We ran SOGGA on Pb5SnS4Se2 in P-3m1, #164 (remark: without LO-TO splitting) and found that its top optical phonon is 228 cm⁻¹.
We ran DFT-PBEsol on CdIn2SiN4 in I-42m, #121 (P = 10 GPa) (remark: without LO-TO splitting) and found that its top optical phonon is 827 cm⁻¹.
When M'-LuTaO4 in P2/c, #13 (under biaxial strain of +2.4% in the (100) plane, other dimensions fixed) is calculated with DFT-PBEsol (remark: without LO-TO splitting), the top optical phonon is 792 cm⁻¹.
We ran DFT-r2SCAN on ordered Ta0.5Nb1.5Ni in Fmm2, #42 (in the TaW3Ni2 lattice) (remark: without LO-TO splitting) and found that its top optical phonon is 367 cm⁻¹.
We ran DFT-r2SCAN on ZnN6 in C2, #5 (remark: without LO-TO splitting) and found that its top optical phonon is 2233 cm⁻¹.
We ran DFT-PBEsol on Al4N3P in Cm (remark: without LO-TO splitting) and found that its top optical phonon is 678 cm⁻¹.
When smithsonite (ZnCO3) in R-3c, #167 (P = 3 GPa) is calculated with DFT-PBEsol (remark: without LO-TO splitting), the top optical phonon is 1416 cm⁻¹. Measurements on ZnCO3 (R-3c) at ambient pressure find a highest zone-centre phonon of 1408 cm⁻¹ (powder, Raman).
We ran rVV10 on SrCa2SiCl2 in Immm (on the lattice of SrPb2SiCl2) (remark: without LO-TO splitting) and found that its top optical phonon is 277 cm⁻¹.
We ran DFT-PBEsol on CsNaCdS2 in I-4m2, #119 (remark: without LO-TO splitting) and found that its top optical phonon is 289 cm⁻¹.
When WV2C2Si in P63/mmc, #194 is calculated with DFT-HSE06 (remark: without LO-TO splitting), the top optical phonon is 700 cm⁻¹.
When Mg4GeSiO8 in P3m1, #156 is calculated with DFT-r2SCAN (remark: without LO-TO splitting), the top optical phonon is 953 cm⁻¹.
We ran PET-OMat-S+D3(BJ) (machine-learned potential) on Sc3InN4 in Pmmm (-1.2% biaxial strain in the (010) plane) (remark: without LO-TO splitting) and found that its top optical phonon is 622 cm⁻¹.
When Li2AuCu3 in P4/mmm, #123 (in the Pd2AuCu3 lattice) is calculated with DFT-HSE06 (remark: without LO-TO splitting), the top optical phonon is 371 cm⁻¹.
When V4S3O3 in C2, #5 is calculated with DFT-r2SCAN (remark: without LO-TO splitting), the top optical phonon is 530 cm⁻¹.
We ran PET-MAD-S 1.6 (machine-learned potential) on beta-BeO (uniaxially strained by -2% along [110]) (remark: without LO-TO splitting) and found that its top optical phonon is 1000 cm⁻¹. In experiments on unstrained BeO (bromellite, P63mc), the highest zone-centre phonon is 1097 cm⁻¹ (Raman).
We ran DFT-HSE06 on Zn3Al in C2/m, #12 ((010) biaxial strain, ε = -2%) (remark: without LO-TO splitting) and found that its top optical phonon is 294 cm⁻¹.
When MgGeN2 in I-42d, #122 (P = 6 GPa) is calculated with DFT-r2SCAN (remark: without LO-TO splitting), the top optical phonon is 784 cm⁻¹.
We ran DFT-r2SCAN on MgZnCdBeSe4 in I-4, #82 (remark: without LO-TO splitting) and found that its top optical phonon is 463 cm⁻¹.
When Ge3CO8 in P1, #1 (in the Si3CO8 lattice) is calculated with DFT-PBEsol (remark: without LO-TO splitting), the top optical phonon is 1086 cm⁻¹.
When TaNb2 in Cmcm, #63 is calculated with PET-OMAD-S (machine-learned potential) (remark: without LO-TO splitting), the top optical phonon is 202 cm⁻¹.
When MoGeSi in Cmmm, #65 is calculated with DFT-PBEsol (remark: without LO-TO splitting), the top optical phonon is 388 cm⁻¹.
We ran DFT (LDA) on ordered Mg0.5Hg0.5Se in I-42d, #122 (uniaxial ε_[001] = +2%, ε_⊥ = 0) (remark: without LO-TO splitting) and found that its top optical phonon is 298 cm⁻¹.
When D03 Mn3Ga in Fm-3m, #225 is calculated with DFT-r2SCAN (remark: not the ground state; doubtful; without LO-TO splitting), the top optical phonon is 264 cm⁻¹.
We ran PET-OMat-S (machine-learned potential) on SrCaIr4Ge4 in Cmmm (+0.5% biaxial strain in the (001) plane) (remark: without LO-TO splitting) and found that its top optical phonon is 253 cm⁻¹.